Computed values

RbSb (space group No. 14) was studied in r2SCAN+rVV10, where its density equals 4.16 g/cm³, its energy above competing phases equals -43 meV/atom and its cohesive energy equals 2.38 eV/atom. When RbSb (phase not stated) is measured, the density is 4.08 g/cm³ (X-ray).
Within DFT (r2SCAN), V₄CoNi₃Cu₄ (space group No. 10) is found to have an energy of formation of -0.07 eV/atom.
Mn₂GaO₆ (space group No. 136) was studied in DFT (r2SCAN), where its energy of formation equals -1.81 eV/atom.
The (101̄0) facet of La₃AlN (space group No. 194) was studied in DFT (r2SCAN), where its work function equals 2.80 eV.
HfCoSi (space group No. 62) was studied in DFT (r2SCAN), where its energy of formation equals -0.81 eV/atom.
phosphorus trioxide (P₄O₆) (space group No. 63) was studied in DFT (r2SCAN), where its energy of formation equals -1.60 eV/atom. In the lab, P4O6 (P21/m) shows a formation enthalpy of -1600 kJ/mol, or -1.7 eV/atom (bomb combustion calorimetry).
Within rev-vdW-DF2, copper gallium diselenide (CuGaSe₂) (space group No. 10) is found to have a volume of 21.8 Å³/atom. Experiment gives CuGaSe2 (I-42d) a volume of 21.76 Å³/atom (293 K, diffraction).
Within r2SCAN+rVV10, OsSbS (space group No. 14) (elements: metals) is found to have an energy of the cheapest swap of two unlike atoms of 6.09 eV.
MgBe₃TeSe₃ (space group No. 31) was studied in DFT (r2SCAN), where its shear modulus equals 36 GPa and its Young's modulus equals 91 GPa.
Within r2SCAN+U, scaled to measurement, ordered Mg₀.₂Zn₀.₈S (space group No. 31) (ion: Mn2+) is found to have an energy of Mn²⁺'s emission from r2SCAN+U of 1.73 eV.
Ti₂Ge₂N (space group No. 166) was studied in DFT (r2SCAN), where its density equals 6.07 g/cm³, its cohesive energy equals 5.32 eV/atom and its states at Fermi level equals 0.559 per eV per atom.
RaSrWO₅ (space group No. 62) was studied in DFT (r2SCAN), where its volume equals 14.9 Å³/atom.